GeSi3O8 [P-4, No. 81], neutral Si-site vacancy (site 2 of 2), calculated in a cell of 24 atoms / DFT (PBEsol) / total spin magnetic moment of the cell 4.001 Bohr magnetons / maximum local spin moment 0.697 Bohr magnetons
WSSe [P-3m1, No. 164], freestanding sheet, 2 monolayers / PBE+D3(BJ) / calculated band gap 1.36 eV; vs experimental value: WSSe (P3m1): optical gap = 1.89 eV (film, 1 layer, 4 K, reflectance contrast and photoluminescence)
Ti2CoNiSi8 [Cmmm, No. 65], neutral Ni self-interstitial, vs. pure elements, 24 atoms/cell / DFT (PBEsol) (remark: doubtful: it includes the strain energy of another functional's geometry) / formation enthalpy -0.66 eV
Si2CGe [P3m1], B substituting for C, 1 in 9 / rVV10 (remark: doubtful: it includes the strain energy of another functional's geometry) / substitution energy -1.63 eV
Mg3In2SiO8 [Cm, No. 8] / DFT (PBE) / average nearest-neighbor distance around Mg (CN = 4) 1.999 angstrom
WMoGe2 [P-3m1, No. 164], (10-10)-oriented surface, t_film = 5.4 Å / DFT (PBEsol) / E_vac − E_F 4.84 eV
HfZrTi2O8 [P2, No. 3], neutral Ti-site vacancy (site 2 of 2), calculated in a cell of 24 atoms / PBEsol+U / total spin magnetic moment of the cell 4 Bohr magnetons / maximum local spin moment 0.558 Bohr magnetons
Ga2TeSe [P63mc, No. 186], As at the Se position, substitution level 1/8 / revPBE+D3(BJ) (remark: doubtful: the moment doesn't fit the electron count, so bands are partly filled on this k-mesh) / total spin magnetic moment of the cell 0.555 Bohr magnetons / maximum local spin moment 0.042 Bohr magnetons
HfTiO4 [P21, No. 4] / DFT (PBEsol) / calculated minimum direct band gap 2.561 eV
Mo4S4SeTe3 [P3m1, No. 156] / r2SCAN0 / calculated largest gap near E_F 1.048 eV / calculated HOMO-LUMO energy gap ΔE_HL 1.048 eV
GaAlAs2 [P3m1, No. 156] / DFT (PBE) / calculated largest gap near E_F 0.691 eV / calculated HOMO-LUMO energy gap ΔE_HL 0.691 eV
ScV2N2Br [P-6m2, No. 187] / DFT (PBE) / ΔH_f -0.92 eV/atom
ScInN2 [P4/mmm, No. 123] / PET-OMAD-S (machine-learned potential) / average volume per atom 11.9 Å³/atom
TiWO5 [Pmn21, No. 31] / PET-MAD-S 1.6 (machine-learned potential) (remark: without LO-TO splitting) / highest phonon wavenumber at q = 0 (without LO–TO splitting) 994 cm^-1
NiCuAl [Cm], (010) surface, 5.5 Å film / EAM (force field) / surface energy σ 1.56 J m-2
bcc W / SevenNet-0 (machine-learned potential) / average volume per atom 16.2 Å³/atom; vs experimental value: volume = 15.85 Å³/atom (diffraction)